Relaxed structures from a DFT study of Mn on Ta's site in LiTaO3 (R3c)

They can include metastable forms and reference structures, such as a clean host or a free molecule. Learned potentials proposed many of the starting structures, and made any amorphous part.

A periodic cell (Li16MnO48Ta15, charge +2), relaxed in r2SCAN with forces of up to 0.26 eV/Å left:
80
Lattice="5.1374 -8.8982 0 -5.1374 -8.8982 0 -5.1374 -2.9661 -9.201" pbc="T T T"
Li -2.596 -16.317 -9.159
Li -5.124 -11.881 -9.155
Li -2.55 -7.392 -9.159
Li 0.004 -11.86 -9.089
Ta -5.136 -14.829 -8.497
Ta -5.136 -5.879 -8.456
Ta -7.759 -10.401 -8.45
Ta -2.526 -10.421 -8.45
O -4.227 -19.564 -7.471
O -4.119 -16.137 -7.527
O -6.775 -15.052 -7.532
O -1.64 -15.009 -7.486
O -4.506 -13.294 -7.532
O -6.724 -11.715 -7.491
O -1.495 -11.683 -7.466
O -4.196 -10.604 -7.508
O -7.077 -8.856 -7.511
O -1.907 -8.864 -7.495
O -4.128 -7.22 -7.507
O -4.564 -4.342 -7.46
Li -5.1 -17.801 -6.922
Li -2.592 -13.317 -6.916
Li -5.133 -8.899 -6.867
Li -2.584 -4.476 -6.921
Ta -2.55 -16.321 -6.203
Ta -5.146 -11.852 -6.199
Ta -2.572 -7.435 -6.205
Mn 0.005 -11.888 -6.114
O -0.593 -10.534 -5.362
O -0.864 -13.057 -5.315
O -3.185 -5.844 -5.25
O -3.673 -3.128 -5.333
O -3.612 -17.643 -5.245
O -3.167 -14.76 -5.213
O -6.171 -13.167 -5.206
O -3.469 -12.108 -5.24
O -5.768 -10.331 -5.225
O -3.576 -8.727 -5.223
O -0.917 -7.666 -5.213
O -6.065 -7.629 -5.215
Li -5.134 -14.828 -4.648
Li -2.539 -19.203 -4.538
Li -2.653 -10.399 -4.537
Li -5.074 -5.998 -4.539
Ta -5.137 -8.897 -3.875
Ta -2.682 -13.362 -3.842
Ta 0.051 -8.792 -3.841
Ta -2.502 -4.545 -3.84
O -1.554 -14.64 -2.965
O 0.913 -13.544 -2.99
O -1.905 -11.814 -2.991
O 1.001 -10.231 -2.986
O -1.622 -9.133 -2.979
O -1.956 -2.921 -2.978
O -1.653 -18.004 -2.93
O -4.253 -13.532 -2.871
O -4.123 -10.225 -2.93
O -4.485 -7.356 -2.935
O 0.685 -7.344 -2.873
O -1.561 -5.814 -2.869
Li 0.003 -11.863 -2.299
Li -0.03 -2.915 -2.252
Li -2.511 -16.309 -2.238
Li -2.588 -7.465 -2.241
Ta -0.005 -14.825 -1.593
Ta -2.553 -10.384 -1.596
Ta 2.564 -10.395 -1.595
Ta 0.003 -5.93 -1.443
O -1.011 -16.14 -0.634
O -0.639 -13.291 -0.646
O -3.568 -11.672 -0.594
O 1.565 -11.711 -0.643
O -0.912 -10.588 -0.641
O 1.948 -8.859 -0.606
O -3.181 -8.84 -0.644
O -0.985 -7.269 -0.566
O -3.511 -6.15 -0.597
O 1.658 -6.117 -0.567
O -0.665 -4.394 -0.567
O -0.926 -1.701 -0.636

A periodic cell (Li16MnO48Ta15, atomic moments summing to 2 μB), relaxed in r2SCAN with forces of up to 0.23 eV/Å left:
80
Lattice="5.1374 -8.8982 0 -5.1374 -8.8982 0 -5.1374 -2.9661 -9.201" pbc="T T T"
Li -5.137 -11.851 -9.169
Li -7.688 -7.419 -9.172
Li -2.573 -7.425 -9.173
Li 0.004 -11.86 -9.027
Ta -5.137 -14.832 -8.482
Ta -7.756 -10.397 -8.456
Ta -2.528 -10.423 -8.457
Ta -5.125 -5.881 -8.457
O -4.2 -19.561 -7.451
O -4.142 -16.157 -7.515
O -6.782 -15.026 -7.52
O -1.65 -15.034 -7.531
O -4.479 -13.304 -7.521
O -6.702 -11.709 -7.527
O -1.5 -11.656 -7.453
O -4.202 -10.592 -7.522
O -7.063 -8.854 -7.525
O -1.917 -8.847 -7.536
O -4.135 -7.246 -7.52
O -4.564 -4.375 -7.45
Li -2.498 -13.309 -6.863
Li 0.004 -8.974 -6.857
Li -5.135 -8.899 -6.886
Li -2.634 -4.418 -6.867
Ta -2.557 -16.318 -6.203
Ta -5.141 -11.858 -6.201
Ta -2.572 -7.429 -6.206
Mn 0.004 -11.864 -6.13
O -3.563 -17.626 -5.222
O -3.169 -14.761 -5.238
O -6.17 -13.169 -5.234
O -0.945 -13.076 -5.241
O -3.503 -12.067 -5.216
O -0.585 -10.433 -5.243
O -5.782 -10.329 -5.232
O -3.568 -8.743 -5.229
O -0.921 -7.659 -5.235
O -6.054 -7.616 -5.224
O -3.203 -5.891 -5.229
O -3.614 -3.17 -5.242
Li 0.013 -14.803 -4.606
Li -2.552 -10.399 -4.591
Li 2.547 -10.376 -4.594
Li 0.007 -5.934 -4.568
Ta -2.575 -13.335 -3.894
Ta -5.137 -8.899 -3.883
Ta 0.011 -8.903 -3.899
Ta -2.572 -4.468 -3.894
O -1.546 -14.661 -2.953
O -1.648 -9.124 -2.953
O -1.938 -2.906 -2.961
O -1.645 -17.994 -2.92
O -4.198 -13.558 -2.926
O 0.919 -13.55 -2.93
O -1.915 -11.814 -2.924
O -4.138 -10.226 -2.919
O 1.006 -10.226 -2.928
O -4.479 -7.369 -2.924
O 0.632 -7.382 -2.927
O -1.57 -5.757 -2.922
Li 0.002 -11.864 -2.28
Li -2.555 -7.419 -2.256
Li 2.563 -7.406 -2.261
Li -0.006 -2.974 -2.261
Ta -0.006 -14.834 -1.59
Ta -2.565 -10.377 -1.589
Ta 2.575 -10.391 -1.591
Ta 0.004 -5.935 -1.542
O -1 -16.158 -0.624
O -0.644 -13.3 -0.629
O -3.562 -11.685 -0.597
O 1.572 -11.709 -0.628
O -0.92 -10.581 -0.623
O 1.942 -8.867 -0.603
O -3.21 -8.845 -0.626
O -1.011 -7.25 -0.614
O 1.651 -6.152 -0.616
O -3.51 -6.141 -0.597
O -0.632 -4.395 -0.619
O -0.917 -1.688 -0.623

A periodic cell (Li16MnO48Ta15, atomic moments summing to 3.7 μB), relaxed in r2SCAN with forces of up to 0.24 eV/Å left:
80
Lattice="5.1374 -8.8982 0 -5.1374 -8.8982 0 -5.1374 -2.9661 -9.201" pbc="T T T"
Li -5.132 -11.86 -9.184
Li -7.676 -7.412 -9.18
Li -2.575 -7.423 -9.166
Li 0.002 -11.875 -9.054
Ta -5.14 -14.837 -8.475
Ta -7.724 -10.391 -8.476
Ta -2.544 -10.392 -8.47
Ta -5.13 -5.903 -8.47
O -4.193 -19.542 -7.464
O -4.142 -16.156 -7.504
O -6.784 -15.023 -7.511
O -1.65 -15.047 -7.54
O -4.484 -13.304 -7.511
O -6.693 -11.707 -7.529
O -1.524 -11.668 -7.468
O -4.204 -10.588 -7.515
O -7.057 -8.855 -7.522
O -1.922 -8.838 -7.536
O -4.129 -7.244 -7.515
O -4.556 -4.375 -7.472
Li -2.521 -13.33 -6.889
Li -5.126 -8.888 -6.876
Li -2.633 -4.429 -6.862
Li -0.01 -8.961 -6.843
Mn -0.019 -11.822 -6.284
Ta -2.552 -16.325 -6.198
Ta -5.139 -11.853 -6.201
Ta -2.567 -7.423 -6.186
O -0.578 -10.364 -5.264
O -3.548 -17.619 -5.206
O -3.146 -14.745 -5.245
O -6.199 -13.151 -5.236
O -0.95 -13.076 -5.231
O -3.509 -12.071 -5.201
O -5.787 -10.328 -5.23
O -3.566 -8.748 -5.225
O -6.045 -7.618 -5.224
O -0.921 -7.634 -5.226
O -3.209 -5.894 -5.211
O -3.628 -3.191 -5.218
Li -2.529 -10.398 -4.608
Li 2.534 -10.391 -4.579
Li -5.129 -5.903 -4.624
Li 0.008 -5.942 -4.551
Ta -2.566 -13.331 -3.879
Ta -0.01 -8.952 -3.924
Ta -5.134 -8.901 -3.877
Ta -2.579 -4.47 -3.872
O -1.641 -17.996 -2.913
O -1.547 -14.662 -2.939
O -4.202 -13.565 -2.924
O 0.924 -13.547 -2.904
O -1.912 -11.817 -2.91
O -4.139 -10.227 -2.913
O 1.011 -10.217 -2.903
O -1.655 -9.125 -2.943
O -4.481 -7.369 -2.916
O 0.62 -7.381 -2.938
O -1.563 -5.762 -2.919
O -1.937 -2.911 -2.946
Li 0.007 -11.855 -2.267
Li -2.554 -7.422 -2.27
Li 2.55 -7.417 -2.281
Li -0.007 -2.98 -2.259
Ta -0.004 -14.842 -1.581
Ta -2.566 -10.376 -1.585
Ta 2.577 -10.39 -1.583
Ta 0.013 -5.955 -1.577
O -0.993 -16.163 -0.611
O -0.643 -13.305 -0.618
O -3.562 -11.686 -0.595
O 1.57 -11.705 -0.616
O -0.922 -10.585 -0.615
O 1.947 -8.859 -0.595
O -3.212 -8.845 -0.618
O -1.011 -7.256 -0.616
O 1.658 -6.157 -0.62
O -3.504 -6.141 -0.591
O -0.616 -4.403 -0.631
O -0.915 -1.692 -0.618

A periodic cell (Li16MnO48Ta15, charge -2, atomic moments summing to 3.9 μB), relaxed in r2SCAN with forces of up to 0.44 eV/Å left:
80
Lattice="5.1374 -8.8982 0 -5.1374 -8.8982 0 -5.1374 -2.9661 -9.201" pbc="T T T"
Li -5.146 -11.829 -9.192
Li -2.588 -7.452 -9.185
Li -7.658 -7.422 -9.188
Li 0.018 -11.902 -8.984
Ta -5.138 -14.834 -8.478
Ta -7.736 -10.391 -8.461
Ta -2.534 -10.408 -8.454
Ta -5.116 -5.94 -8.488
O -4.435 -4.466 -7.609
O -4.184 -19.52 -7.473
O -4.148 -16.164 -7.51
O -1.646 -15.052 -7.53
O -6.784 -15.02 -7.517
O -4.47 -13.312 -7.511
O -6.681 -11.705 -7.53
O -1.528 -11.683 -7.484
O -4.203 -10.591 -7.512
O -7.055 -8.852 -7.519
O -1.911 -8.841 -7.528
O -4.125 -7.292 -7.532
Li -5.132 -8.9 -6.896
Li -2.44 -13.325 -6.83
Li -0.018 -9.012 -6.807
Li -2.651 -4.378 -6.847
Ta -2.573 -16.31 -6.19
Ta -5.132 -11.873 -6.187
Mn -0.002 -11.87 -6.203
Ta -2.558 -7.412 -6.182
O -3.551 -17.623 -5.204
O -3.204 -14.777 -5.232
O -6.146 -13.181 -5.231
O -1.022 -13.169 -5.218
O -3.508 -12.047 -5.198
O -5.785 -10.328 -5.228
O -0.69 -10.206 -5.186
O -3.566 -8.736 -5.216
O -6.056 -7.612 -5.217
O -0.928 -7.557 -5.207
O -3.235 -5.901 -5.221
O -3.53 -3.209 -5.211
Li -0.007 -14.776 -4.642
Li -2.534 -10.38 -4.608
Li 2.511 -10.41 -4.641
Li 0.015 -5.913 -4.5
Ta -2.491 -13.323 -3.926
Ta -0.049 -8.967 -3.93
Ta -5.142 -8.896 -3.887
Ta -2.626 -4.402 -3.928
O -1.641 -17.981 -2.906
O -1.558 -14.679 -2.91
O -4.179 -13.558 -2.945
O 0.917 -13.556 -2.889
O -1.906 -11.798 -2.911
O -4.143 -10.219 -2.917
O 1.001 -10.212 -2.893
O -1.663 -9.074 -2.867
O -4.48 -7.376 -2.911
O 0.633 -7.355 -2.943
O -1.576 -5.735 -2.943
O -1.924 -2.897 -2.939
Li 0.006 -11.856 -2.285
Li -2.532 -7.373 -2.253
Li 2.517 -7.398 -2.269
Li 0.013 -3.015 -2.272
Ta -0.006 -14.847 -1.582
Ta -2.574 -10.376 -1.583
Ta 2.576 -10.388 -1.589
Ta 0.014 -5.952 -1.633
O -3.558 -11.737 -0.657
O -0.636 -4.409 -0.669
O -0.985 -16.17 -0.603
O -0.646 -13.308 -0.614
O 1.568 -11.71 -0.618
O -0.925 -10.586 -0.605
O -3.227 -8.862 -0.599
O 1.938 -8.865 -0.597
O -1.019 -7.244 -0.633
O 1.651 -6.168 -0.625
O -3.502 -6.139 -0.599
O -0.925 -1.698 -0.625

A periodic cell (Li16MnO48Ta15, charge -4), relaxed in r2SCAN with forces of up to 0.17 eV/Å left:
80
Lattice="5.1374 -8.8982 0 -5.1374 -8.8982 0 -5.1374 -2.9661 -9.201" pbc="T T T"
Li -5.148 -11.816 -9.192
Li -7.654 -7.421 -9.177
Li -2.601 -7.447 -9.185
Li -0.001 -11.863 -8.906
Ta -5.142 -14.83 -8.467
Ta -7.733 -10.389 -8.488
Ta -2.561 -10.4 -8.475
Ta -5.117 -5.907 -8.491
O -4.126 -19.56 -7.465
O -4.169 -16.172 -7.497
O -6.787 -14.997 -7.496
O -1.681 -15.044 -7.517
O -4.459 -13.315 -7.498
O -6.686 -11.724 -7.51
O -1.557 -11.592 -7.468
O -4.229 -10.584 -7.492
O -7.058 -8.844 -7.497
O -1.909 -8.821 -7.519
O -4.127 -7.281 -7.504
O -4.621 -4.446 -7.448
Li -5.138 -8.892 -6.918
Li -2.377 -13.265 -6.82
Li -0.016 -9.1 -6.811
Li -2.749 -4.319 -6.804
Mn -0.005 -11.866 -6.285
Ta -2.56 -16.305 -6.203
Ta -5.145 -11.869 -6.196
Ta -2.573 -7.415 -6.193
O -3.536 -17.62 -5.19
O -3.237 -14.798 -5.206
O -6.115 -13.202 -5.203
O -1.062 -13.114 -5.164
O -3.529 -12.042 -5.176
O -5.806 -10.332 -5.208
O -0.544 -10.333 -5.16
O -3.559 -8.76 -5.207
O -6.044 -7.6 -5.207
O -0.925 -7.603 -5.212
O -3.225 -5.922 -5.194
O -3.496 -3.256 -5.166
Li 2.477 -10.421 -4.654
Li 0.006 -14.718 -4.643
Li -2.475 -10.431 -4.641
Li -0.001 -5.928 -4.47
Ta -2.489 -13.354 -3.963
Ta -0.038 -8.962 -3.961
Ta -5.14 -8.899 -3.879
Ta -2.598 -4.373 -3.946
O -1.636 -17.969 -2.891
O -1.544 -14.701 -2.9
O -4.226 -13.551 -2.914
O 0.924 -13.557 -2.874
O -1.945 -11.822 -2.864
O -4.169 -10.225 -2.89
O 1.017 -10.22 -2.874
O -1.681 -9.107 -2.906
O -4.466 -7.393 -2.894
O 0.648 -7.381 -2.899
O -1.566 -5.79 -2.924
O -1.896 -2.898 -2.888
Li 0 -11.863 -2.339
Li -2.509 -7.38 -2.24
Li 2.513 -7.381 -2.238
Li 0.011 -3.021 -2.238
Ta 0.003 -5.929 -1.655
Ta -0.005 -14.836 -1.595
Ta -2.556 -10.372 -1.604
Ta 2.565 -10.388 -1.595
O -0.98 -16.157 -0.601
O -0.65 -13.303 -0.598
O -3.553 -11.682 -0.57
O 1.571 -11.71 -0.594
O -0.913 -10.579 -0.598
O -3.226 -8.86 -0.598
O 1.933 -8.866 -0.582
O -0.997 -7.261 -0.621
O -3.498 -6.125 -0.597
O 1.655 -6.134 -0.63
O -0.651 -4.412 -0.615
O -0.925 -1.678 -0.601

A periodic cell (Li16MnO48Ta15, charge -4, atomic moments summing to 4 μB), relaxed in r2SCAN with forces of up to 0.17 eV/Å left:
80
Lattice="5.1374 -8.8982 0 -5.1374 -8.8982 0 -5.1374 -2.9661 -9.201" pbc="T T T"
Li -5.142 -11.817 -9.189
Li -2.583 -7.458 -9.194
Li -0.01 -11.849 -8.931
Ta -5.124 -14.853 -8.516
Ta -7.725 -10.37 -8.476
Ta -2.548 -10.423 -8.502
Ta -5.12 -5.911 -8.477
O -4.203 -19.412 -7.591
O -1.623 -11.747 -7.594
O -4.427 -4.45 -7.586
O -4.145 -16.178 -7.514
O -6.792 -15.01 -7.513
O -1.654 -15.046 -7.521
O -4.498 -13.323 -7.488
O -6.7 -11.703 -7.517
O -4.24 -10.577 -7.522
O -1.952 -8.855 -7.496
O -7.031 -8.842 -7.517
O -4.142 -7.276 -7.522
Li -5.118 -8.903 -6.913
Li -2.448 -13.32 -6.828
Li -0.052 -9.02 -6.825
Li -2.642 -4.358 -6.815
Ta -2.59 -16.308 -6.185
Ta -5.108 -11.884 -6.215
Mn 0 -11.865 -6.162
Ta -2.529 -7.386 -6.215
O -3.546 -17.652 -5.211
O -3.261 -14.816 -5.215
O -1.085 -13.319 -5.191
O -6.087 -13.192 -5.189
O -3.48 -12.042 -5.206
O -5.786 -10.34 -5.213
O -0.709 -10.208 -5.183
O -3.563 -8.709 -5.192
O -6.07 -7.613 -5.211
O -0.91 -7.569 -5.215
O -3.238 -5.893 -5.21
O -3.352 -3.172 -5.186
Li 0.006 -14.802 -4.612
Li -7.706 -10.398 -4.616
Li -2.546 -10.367 -4.641
Li -0.003 -5.917 -4.483
Ta -2.596 -4.398 -3.954
Ta -2.49 -13.34 -3.923
Ta -0.035 -8.962 -3.923
Ta -5.122 -8.92 -3.926
O -1.652 -17.991 -2.914
O -1.589 -14.688 -2.868
O -4.219 -13.562 -2.946
O 0.899 -13.543 -2.91
O -1.898 -11.809 -2.901
O -4.138 -10.236 -2.914
O 0.998 -10.241 -2.907
O -1.659 -9.079 -2.869
O -4.514 -7.394 -2.884
O 0.649 -7.368 -2.939
O -1.557 -5.787 -2.942
O -1.916 -2.938 -2.847
Li 0.02 -11.87 -2.284
Li -2.53 -7.369 -2.251
Li 0.01 -3.026 -2.255
Li 2.52 -7.402 -2.234
Ta -0.002 -5.933 -1.651
Ta 0.023 -14.839 -1.615
Ta -2.576 -10.373 -1.587
Ta 2.603 -10.365 -1.615
O -0.989 -16.135 -0.581
O -0.654 -13.301 -0.603
O -3.557 -11.733 -0.644
O 1.574 -11.683 -0.587
O -0.927 -10.576 -0.606
O -3.22 -8.863 -0.608
O 1.888 -8.844 -0.643
O -1.008 -7.256 -0.65
O -3.458 -6.112 -0.643
O 1.642 -6.143 -0.649
O -0.636 -4.4 -0.649
O -0.913 -1.676 -0.606
Li -2.517 -4.434 -0.013

A periodic cell (Li16MnO48Ta15, charge -3, atomic moments summing to 4.8 μB), relaxed in r2SCAN with forces of up to 0.19 eV/Å left:
80
Lattice="5.1374 -8.8982 0 -5.1374 -8.8982 0 -5.1374 -2.9661 -9.201" pbc="T T T"
Li -5.154 -11.814 -9.2
Li -7.648 -7.417 -9.192
Li -0.007 -11.859 -8.939
Ta -5.139 -14.832 -8.478
Ta -7.724 -10.375 -8.477
Ta -2.566 -10.399 -8.473
Ta -5.115 -5.917 -8.476
O -4.201 -19.415 -7.591
O -1.627 -11.729 -7.598
O -4.433 -4.453 -7.585
O -4.153 -16.164 -7.511
O -1.652 -15.051 -7.522
O -6.781 -15.014 -7.512
O -4.467 -13.307 -7.518
O -6.689 -11.702 -7.517
O -4.231 -10.576 -7.521
O -7.041 -8.839 -7.523
O -1.923 -8.836 -7.527
O -4.131 -7.279 -7.52
Li -5.137 -8.898 -6.908
Li -2.433 -13.319 -6.834
Li -0.038 -9.014 -6.823
Li -2.656 -4.347 -6.805
Ta -2.585 -16.307 -6.185
Ta -5.13 -11.888 -6.185
Mn 0.001 -11.86 -6.165
Ta -2.555 -7.402 -6.182
O -3.548 -17.648 -5.213
O -3.26 -14.816 -5.217
O -1.09 -13.31 -5.195
O -6.088 -13.211 -5.215
O -3.495 -12.043 -5.204
O -5.774 -10.335 -5.218
O -0.706 -10.208 -5.183
O -3.565 -8.733 -5.212
O -6.064 -7.62 -5.211
O -0.925 -7.573 -5.213
O -3.227 -5.898 -5.214
O -3.342 -3.189 -5.188
Li -0.001 -14.795 -4.63
Li -2.537 -10.384 -4.617
Li -2.583 -1.502 -4.633
Li -0.001 -5.932 -4.478
Ta -2.49 -13.346 -3.925
Ta -0.03 -8.968 -3.922
Ta -5.139 -8.899 -3.889
Ta -2.606 -4.381 -3.915
O -1.64 -17.99 -2.912
O -1.575 -14.688 -2.871
O -4.218 -13.567 -2.947
O 0.907 -13.543 -2.909
O -1.91 -11.808 -2.906
O -4.146 -10.221 -2.911
O 1.01 -10.245 -2.907
O -1.657 -9.086 -2.869
O -4.48 -7.376 -2.917
O 0.642 -7.368 -2.942
O -1.558 -5.776 -2.947
O -1.887 -2.92 -2.871
Li 0 -11.866 -2.29
Li -2.517 -7.369 -2.253
Li 0.026 -3.022 -2.253
Li 2.507 -7.396 -2.241
Ta 0 -5.931 -1.65
Ta 0 -14.844 -1.585
Ta -2.571 -10.373 -1.585
Ta 2.577 -10.381 -1.582
O 1.902 -8.847 -0.65
O -1.013 -7.252 -0.655
O 1.648 -6.154 -0.652
O -0.986 -16.154 -0.61
O -0.639 -13.298 -0.612
O -3.56 -11.729 -0.646
O 1.574 -11.705 -0.605
O -0.922 -10.584 -0.603
O -3.221 -8.862 -0.609
O -3.474 -6.113 -0.644
O -0.633 -4.401 -0.649
O -0.928 -1.677 -0.602
Li 2.543 -4.49 0.001

A periodic cell (Li16MnO48Ta15, charge -1, atomic moments summing to 2.9 μB), relaxed in r2SCAN with forces of up to 0.14 eV/Å left:
80
Lattice="5.1374 -8.8982 0 -5.1374 -8.8982 0 -5.1374 -2.9661 -9.201" pbc="T T T"
Li -5.141 -11.834 -9.181
Li -7.67 -7.422 -9.182
Li -2.585 -7.437 -9.182
Li 0.002 -11.861 -9.002
Ta -5.138 -14.831 -8.478
Ta -7.735 -10.395 -8.466
Ta -2.545 -10.402 -8.465
Ta -5.133 -5.902 -8.465
O -4.189 -19.553 -7.459
O -4.148 -16.16 -7.51
O -6.783 -15.017 -7.512
O -1.655 -15.047 -7.536
O -4.471 -13.306 -7.517
O -6.688 -11.706 -7.533
O -1.516 -11.648 -7.458
O -4.21 -10.589 -7.52
O -7.062 -8.851 -7.524
O -1.923 -8.835 -7.542
O -4.133 -7.251 -7.519
O -4.558 -4.39 -7.46
Li -5.136 -8.898 -6.891
Li -2.472 -13.308 -6.84
Li -0.01 -8.994 -6.843
Li -2.646 -4.391 -6.84
Ta -2.566 -16.316 -6.191
Ta -5.137 -11.869 -6.19
Mn 0.003 -11.866 -6.207
Ta -2.567 -7.423 -6.191
O -3.55 -17.63 -5.212
O -3.19 -14.771 -5.234
O -6.156 -13.177 -5.232
O -0.997 -13.104 -5.233
O -3.508 -12.055 -5.207
O -0.574 -10.382 -5.231
O -5.785 -10.329 -5.23
O -3.566 -8.749 -5.226
O -6.053 -7.614 -5.223
O -0.922 -7.645 -5.23
O -3.21 -5.905 -5.216
O -3.563 -3.207 -5.228
Li 0.003 -14.776 -4.624
Li -2.52 -10.408 -4.617
Li 2.528 -10.406 -4.618
Li 0.003 -5.933 -4.529
Ta -2.513 -13.328 -3.925
Ta -0.011 -8.959 -3.924
Ta -5.138 -8.9 -3.882
Ta -2.615 -4.412 -3.925
O -1.642 -17.987 -2.912
O -1.544 -14.673 -2.939
O -4.177 -13.566 -2.934
O 0.924 -13.559 -2.898
O -1.925 -11.811 -2.901
O -4.147 -10.224 -2.909
O 1.011 -10.217 -2.896
O -1.659 -9.118 -2.938
O -4.478 -7.377 -2.915
O 0.62 -7.39 -2.941
O -1.569 -5.733 -2.936
O -1.926 -2.897 -2.945
Li 0.002 -11.864 -2.291
Li -2.539 -7.394 -2.267
Li 2.538 -7.401 -2.268
Li 0.007 -2.999 -2.269
Ta -0.004 -14.842 -1.586
Ta -2.569 -10.376 -1.587
Ta 2.58 -10.389 -1.586
Ta 0.002 -5.936 -1.612
O -0.998 -16.161 -0.612
O -0.645 -13.301 -0.623
O -3.563 -11.684 -0.59
O 1.576 -11.708 -0.618
O -0.921 -10.579 -0.615
O 1.944 -8.863 -0.597
O -3.216 -8.847 -0.615
O -1.02 -7.241 -0.631
O 1.643 -6.161 -0.629
O -3.511 -6.142 -0.589
O -0.62 -4.392 -0.637
O -0.916 -1.682 -0.608

A periodic cell (Li16MnO48Ta15, charge +1, atomic moments summing to 1 μB), relaxed in r2SCAN with forces of up to 0.11 eV/Å left:
80
Lattice="5.1374 -8.8982 0 -5.1374 -8.8982 0 -5.1374 -2.9661 -9.201" pbc="T T T"
Li -2.568 -16.315 -9.163
Li -5.131 -11.863 -9.167
Li -2.565 -7.406 -9.17
Li 0.005 -11.863 -9.021
Ta -5.137 -14.832 -8.492
Ta -2.524 -10.42 -8.451
Ta -5.135 -5.881 -8.454
Ta -7.763 -10.397 -8.448
O -4.216 -19.547 -7.456
O -4.133 -16.144 -7.517
O -6.779 -15.038 -7.527
O -1.651 -15.024 -7.519
O -4.495 -13.3 -7.527
O -6.712 -11.706 -7.507
O -1.5 -11.668 -7.458
O -4.198 -10.6 -7.516
O -1.911 -8.854 -7.515
O -7.073 -8.849 -7.521
O -4.13 -7.233 -7.516
O -4.557 -4.36 -7.462
Li -2.554 -13.312 -6.899
Li -5.135 -8.898 -6.888
Li 0.028 -8.933 -6.883
Li -2.611 -4.447 -6.897
Ta -2.548 -16.319 -6.201
Ta -5.144 -11.855 -6.205
Ta -2.576 -7.431 -6.208
Mn 0.014 -11.889 -6.118
O -0.904 -13.061 -5.269
O -0.606 -10.49 -5.282
O -3.651 -3.151 -5.286
O -3.581 -17.624 -5.228
O -3.159 -14.753 -5.228
O -6.174 -13.168 -5.222
O -3.485 -12.095 -5.231
O -5.772 -10.331 -5.228
O -3.569 -8.737 -5.228
O -0.918 -7.663 -5.23
O -6.052 -7.623 -5.225
O -3.193 -5.865 -5.243
Li -5.126 -14.834 -4.645
Li -2.582 -10.406 -4.565
Li -5.094 -5.964 -4.558
Li 2.578 -10.331 -4.543
Ta -2.638 -13.344 -3.857
Ta -5.134 -8.9 -3.881
Ta 0.031 -8.842 -3.876
Ta -2.528 -4.514 -3.865
O -1.552 -14.649 -2.961
O 0.906 -13.544 -2.979
O 1.004 -10.229 -2.963
O -1.634 -9.132 -2.969
O -1.947 -2.917 -2.971
O -1.649 -18.006 -2.931
O -4.232 -13.548 -2.897
O -1.921 -11.815 -2.941
O -4.127 -10.222 -2.925
O -4.485 -7.357 -2.936
O 0.651 -7.367 -2.9
O -1.574 -5.788 -2.89
Li -0.001 -11.861 -2.303
Li -2.576 -7.453 -2.237
Li 2.599 -7.412 -2.247
Li -0.02 -2.937 -2.245
Ta -0.005 -14.833 -1.591
Ta -2.561 -10.38 -1.586
Ta 2.57 -10.393 -1.591
Ta 0.004 -5.938 -1.49
O -1.005 -16.149 -0.629
O -0.64 -13.296 -0.641
O -3.57 -11.677 -0.595
O 1.569 -11.71 -0.638
O -0.916 -10.582 -0.631
O 1.948 -8.861 -0.609
O -3.197 -8.837 -0.633
O -0.998 -7.26 -0.59
O -3.507 -6.143 -0.605
O 1.657 -6.136 -0.596
O -0.644 -4.399 -0.596
O -0.921 -1.698 -0.63

A periodic cell (Li16MnO48Ta15, charge +1, atomic moments summing to 2.8 μB), relaxed in r2SCAN with forces of up to 0.19 eV/Å left:
80
Lattice="5.1374 -8.8982 0 -5.1374 -8.8982 0 -5.1374 -2.9661 -9.201" pbc="T T T"
Li -2.575 -16.314 -9.162
Li -5.129 -11.861 -9.161
Li -2.551 -7.421 -9.168
Li -0.006 -11.865 -9.065
Ta -5.14 -14.825 -8.484
Ta -7.756 -10.395 -8.459
Ta -2.529 -10.423 -8.453
Ta -5.136 -5.917 -8.467
O -4.245 -19.552 -7.455
O -4.133 -16.135 -7.508
O -6.775 -15.047 -7.512
O -1.645 -15.035 -7.515
O -4.493 -13.293 -7.521
O -6.719 -11.698 -7.506
O -1.478 -11.675 -7.485
O -4.2 -10.598 -7.518
O -7.089 -8.853 -7.516
O -1.912 -8.851 -7.534
O -4.136 -7.262 -7.513
O -4.509 -4.4 -7.468
Li -5.12 -17.792 -6.916
Li -2.541 -13.313 -6.882
Li -5.147 -8.911 -6.872
Li -2.583 -4.46 -6.877
Mn 0.078 -11.962 -6.253
Ta -2.559 -16.317 -6.189
Ta -5.143 -11.851 -6.2
Ta -2.586 -7.447 -6.205
O -0.924 -13.015 -5.284
O -3.596 -3.157 -5.312
O -3.587 -17.626 -5.212
O -3.157 -14.746 -5.227
O -6.16 -13.177 -5.226
O -3.494 -12.074 -5.222
O -0.619 -10.485 -5.217
O -5.782 -10.329 -5.227
O -3.579 -8.746 -5.223
O -0.917 -7.722 -5.239
O -6.059 -7.621 -5.22
O -3.183 -5.894 -5.231
Li -5.128 -14.845 -4.627
Li -2.588 -10.396 -4.575
Li 2.554 -10.363 -4.563
Li -5.101 -5.944 -4.565
Ta -2.618 -13.321 -3.869
Ta -5.142 -8.902 -3.876
Ta -2.54 -4.492 -3.883
Ta 0.038 -8.845 -3.841
O -1.547 -14.635 -2.964
O 0.91 -13.536 -2.982
O -1.948 -2.909 -2.966
O -1.655 -18.002 -2.925
O -4.217 -13.539 -2.899
O -1.925 -11.799 -2.927
O -4.142 -10.214 -2.903
O 0.991 -10.221 -2.923
O -1.632 -9.115 -2.943
O -4.49 -7.357 -2.933
O 0.657 -7.335 -2.902
O -1.571 -5.773 -2.9
Li -2.54 -16.299 -2.256
Li -0.003 -11.868 -2.287
Li -2.583 -7.435 -2.251
Li -0.022 -2.945 -2.255
Ta -0.005 -14.825 -1.598
Ta -2.566 -10.383 -1.581
Ta 2.572 -10.393 -1.585
Ta 0.003 -5.931 -1.508
O -1.006 -16.138 -0.636
O -0.632 -13.287 -0.641
O -3.563 -11.689 -0.59
O 1.572 -11.707 -0.624
O -0.923 -10.576 -0.614
O 1.948 -8.859 -0.606
O -3.206 -8.838 -0.623
O -1.009 -7.25 -0.586
O -3.51 -6.14 -0.603
O 1.651 -6.141 -0.599
O -0.65 -4.39 -0.606
O -0.919 -1.7 -0.621
